[DFT-PBEsol] Hg2Mg2S3Se (R3m, #160), -3% (11-20) biaxial strain: atomic volume = 24.0 A^3/atom
[DFT (LDA)] InP, -1% (110) biaxial strain: frequency of the lowest Γ-point optical mode (negative values denote imaginary frequencies) = 310.9 cm-1
[vdW-DF-cx] Cu5Cd2O7 (R3m, #160): DOS within ~0.4 eV of EF = 0.861 states/eV per atom
[PET-OMat-S+D3(BJ) (machine-learned potential)] TaLiNa2S4 (P-42m, #111): atomic volume = 34.0 A^3/atom
[PET-OMat-S (machine-learned potential)] Ga3In2N5 (I-4m2, #119), at 2 GPa: frequency of the lowest Γ-point optical mode (negative values denote imaginary frequencies) = 84.67 cm-1
[PET-OMAD-S (machine-learned potential)] K2Tl3InBr6 (C2): atomic volume = 35.1 A^3/atom
[DFT-HSE06] cubic perovskite CaCsCl3: atomic volume = 32.3 A^3/atom
[HISS] SnVO2 (R-3m, #166): net spin moment = 0.50 μ_B/atom
[r2SCAN+D3(BJ)] Ga2In3P2Sb3 (C2, #5): average electron effective mass = 0.04 m_e
[MACE-MPA-0 (machine-learned potential)] SrAu2Zn2 (I4/mmm): frequency of the lowest Γ-point optical mode (negative values denote imaginary frequencies) = 51.27 cm-1
[DSH] layered perovskite TiSr2O4, shear strain of +0.75% between the [001] and [110] directions: calculated bandgap = 4.69 eV; vs experiment: unstrained TiSr2O4 (I4/mmm): band gap 3.25 eV (powder, photoelectrochemical photocurrent spectrum)
[DFT-HSE06] Cu2MgGeSeTe3 (Cm, #8): atomic volume = 27.1 A^3/atom